Calculated properties

Q: What does HSE06 give for BaSr2CaMg4Co4Cd8 (I4/mmm)?
A: The calculated bandgap is 0.00 eV.

Q: What does HSE06 give for Cu1 Ga1 O6 Si2 (No. 146) (external pressure of 20 GPa)?
A: The calculated bandgap is 3.24 eV.

Task: estimate the DD-RSH-CAM result for C1 S14 (No. 166) (external pressure of 1.5 GPa).
Answer: calculated bandgap 4.17 eV

Task: estimate the r2SCAN result for V2MoGe2Si4 (C2) (at 6 GPa).
Answer: calculated bandgap 0.00 eV

Q: What does r2SCAN give for C4H6N2O2Ge (No. 59)?
A: The calculated bandgap is 5.67 eV.

Q: What does BEEF-vdW give for C10H8N2 (No. 14) (external pressure of 1.5 GPa)?
A: The calculated bandgap is 3.22 eV.

Q: What does AM05 give for Ag2 Ca1 Ge2 (No. 139) (+4.5% equibiaxial strain in (001))?
A: The calculated bandgap is 0.00 eV.

Q: What does PBEsol give for CsRbPtH4 (I-4m2) (-1% uniaxial strain along [100])?
A: The calculated bandgap is 2.45 eV.

Task: estimate the HSE06+D3 result for C10H9N3 (P-1) (at 1.5 GPa).
Answer: calculated bandgap 3.48 eV

Task: estimate the PBE0 result for C4 Cl4 S3 (No. 2) (+1.5% biaxial strain in (001), no Poisson relaxation).
Answer: calculated bandgap 3.96 eV

Q: What does PBEsol give for B1 Li1 Mg1 N2 (No. 119)?
A: The calculated bandgap is 2.54 eV.

Q: What does B1WC give for BaCrO4 (I41/a) (at 2.5 GPa)?
A: The calculated bandgap is 4.04 eV.
In experiments on BaCrO4 (Pnma) at ambient pressure, the band gap is 2.63 eV (powder, UV-visible diffuse reflectance).

Q: What does HSE06 give for InAlS2 (Ima2)?
A: The calculated bandgap is 1.58 eV.

Q: What does revTPSS give for C1 Ge3 Si2 Sn2 (No. 35) ([001]–[010] shear strain: +1.5%)?
A: The calculated bandgap is 0.00 eV.

Task: estimate the HSE06 result for Co1 Mo1 Ta6 W4 (No. 44).
Answer: calculated bandgap 0.00 eV

Task: estimate the r2SCAN result for Ni1 Pt1 Si2 Zr2 (No. 160).
Answer: calculated bandgap 1.04 eV